DFT results

NbI5 (space group P-1) was studied in B3LYP (remark: it relaxed far from the starting structure), where its computed lowest direct bandgap equals 2.24 eV.
Within GLLB-SC, CuInTe2 (space group I-42d) (on the r2SCAN+rVV10 structure) is found to have a computed lowest direct bandgap of 0.70 eV. As measured, it has a band gap of 0.95 eV (chalcopyrite, 298 K).
FePS3 (space group C2/m) was studied in HSEsol, where its computed lowest direct bandgap equals 2.41 eV.
spinel ZnGa2O4 (space group Fd-3m) was studied in PBE0, where its computed lowest direct bandgap equals 5.31 eV.
LiEuPSe4 (space group Ama2) (on the r2SCAN+rVV10 structure) was studied in CAM-B3LYP, where its computed lowest direct bandgap equals 4.38 eV. Experimentally, it has a band gap of 2.0 eV.
CsOH (space group Cmc21) was studied in RPBE, where its computed lowest direct bandgap equals 2.47 eV.
Within CAM-B3LYP, wurtzite CdS (on the r2SCAN+rVV10 structure) is found to have a computed lowest direct bandgap of 4.80 eV. Experimentally, it has a band gap of 2.42 eV (hexagonal).
Within r²SCAN+D4, NiO (space group Fm-3m) is found to have a computed lowest direct bandgap of 2.60 eV. Experimentally, NiO (R-3m) has a band gap of 4.0 eV (powder, O K-edge x-ray emission and absorption).